Simulation summary

1. AgHg2AlS4 [I-42m, No. 121], (100) slab, slab thickness = 11.5 Å: DFT (r2SCAN) theoretical E_g^dir 1.620 eV
2. Hf6TiC7 [R-3m, No. 166], neutral H at an interstitial site (H_i), 42-atom cell, chemical potentials of the pure elements: hybrid DFT (HSE06) (remark: doubtful: it includes the strain energy of another functional's geometry) formation energy E_f 0.42 eV
3. W2S3Te [C2/m, No. 12], 2D sheet, 3-layer: HSE06+D3(BJ) theoretical E_gap 1.27 eV
4. FrZnBi, (11-20) film, about 9 Å thick, with P for the outermost Bi: DFT (PBEsol) electron affinity (EA) 2.39 eV
5. Zr6RuIn2 [P-62m, No. 189]: DFT (PBEsol) bulk modulus 110 GPa
6. SrCa2Ga [P4/mmm, No. 123]: PET-OMat-S (machine-learned potential) C44 14.80 GPa, Poisson's ratio (Voigt–Reuss–Hill average) 0.245, longitudinal sound speed in the polycrystalline material 3.798 km/s, speed of sound (shear waves, polycrystal) 2.208 km/s, θ_D from elastic constants 221.2 K
7. V11Cr [Cmmm], (010) surface, 6.3 Å film: DFT-LDA (remark: doubtful: it includes the strain energy of another functional's geometry) surface energy 2.89 J/m2
8. Li3AcBi2 [P-3m1, No. 164]: DFT (r2SCAN) reciprocal of the direction-averaged inverse hole effective mass 0.239 mₑ
9. Sn5S8Se2 [P-3m1], Cl substituting for S (site 3 of 4), 1 in 24: HSE06+D3(BJ) (remark: doubtful) theoretical widest band gap in the vicinity of the Fermi level 1.268 eV, net spin magnetisation per cell 0.500 Bohr magnetons, largest on-site spin moment 0.056 Bohr magnetons [measured: undoped SnS1.6Se0.4 (alloy, P-3m1): optical gap = 1.9 eV (300 K, piezoreflectance)]
10. La2Y2Ge2O [I4/mmm, No. 139], (100) slab, slab thickness = 11.3 Å: hybrid DFT (HSE06) D(E) averaged from about 0.2 eV below to about 0.2 eV above E_F 0.708 states/eV per atom
11. Au3Zn13 [Amm2, No. 38], neutral antisite Zn on the Au sublattice (Zn_Au) (next to 1 Au and 11 Zn), periodic cell with 32 atoms: MS0 D(E) averaged from about 0.4 eV below to about 0.4 eV above E_F 0.284 states/eV per atom
12. copper thiophosphate [P-43m, No. 215]: DFT (PBEsol) D(E) averaged from about 0.4 eV below to about 0.4 eV above E_F 0.234 states/eV per atom
13. BaSrMgS2I2 [I4mm, No. 107]: N12 cell volume per atom 30.0 Å³ per atom
14. Ti4NiGe3 [I4/mcm, No. 140], (100) slab, slab thickness = 9.7 Å: DFT (PBEsol) average nearest-neighbour interatomic distance 2.503 Å, film thickness measured between the outermost atomic centers 8.961 Å, minimum atomic pair distance r_min 2.392 Å
15. TaNbAgS4, 2D sheet: DFT (r2SCAN) lattice parameter a 3.377 Å, vertical distance between the top and bottom atoms 10.38 Å
16. Fe2Ni7 [P-31m, No. 162], Mn atom occupying a Ni lattice site (Mn_Ni) (next to 6 Fe and 6 Ni), 1/21 substitution: DFT (r2SCAN) lattice parameter a 4.324 Å, length of lattice vector c 6.078 Å, ⟨d⟩ from the doped site to its 12 NNs 2.523 Å, ΔV_atom/V_atom 1.167 %
17. FeCo2Ni2 [I4mm], (110) surface, 7.0 Å film: DFT (PBEsol) work function φ 4.80 eV
18. SrZn2Sb2O8 [P-3]: MACE-MPA-0 (machine-learned potential) C44 11.84 GPa, Γ-point frequency of the computational cell's topmost phonon branch 890.0 cm⁻¹, Poisson's ratio (Voigt–Reuss–Hill average) 0.379, longitudinal sound speed in the polycrystalline material 4.619 km/s, speed of sound (shear waves, polycrystal) 2.042 km/s, θ_D from elastic constants 262.4 K
19. Co2AgAl [P-6m2], (11-20) surface, 8.0 Å film: hybrid DFT (HSE06) theoretical E_gap 0.00 eV
20. TaMo [C2/m, No. 12], (100) slab, slab thickness = 11.9 Å: hybrid DFT (HSE06) (remark: doubtful) D(E) averaged from about 0.2 eV below to about 0.2 eV above E_F 0.498 states/eV per atom
21. Pt3Ag [P-6m2, No. 187], Cu atom occupying an Ag lattice site (Cu_Ag), 1/9 substitution: DFT (PBEsol) D(E) averaged from about 0.4 eV below to about 0.4 eV above E_F 1.126 states/eV per atom
22. Mo3VS6Se2 [Pm, No. 6]: OFR2 D(E) averaged from about 0.4 eV below to about 0.4 eV above E_F 0.323 states/eV per atom
23. Co3Ag2Cu2 [I4mm, No. 107], (100) slab, slab thickness = 4.0 Å: HISS D(E) averaged from about 0.2 eV below to about 0.2 eV above E_F 0.295 states/eV per atom, DOS spin polarization near E_F -9.09 %, largest on-site spin moment 2.169 Bohr magnetons
24. InAl2As2Sb [P3m1], neutral Sb vacancy (next to 1 Al and 3 In), 48-atom cell: r²SCAN+rVV10 (remark: doubtful) net spin magnetisation per cell 0.334 Bohr magnetons, largest on-site spin moment 0.047 Bohr magnetons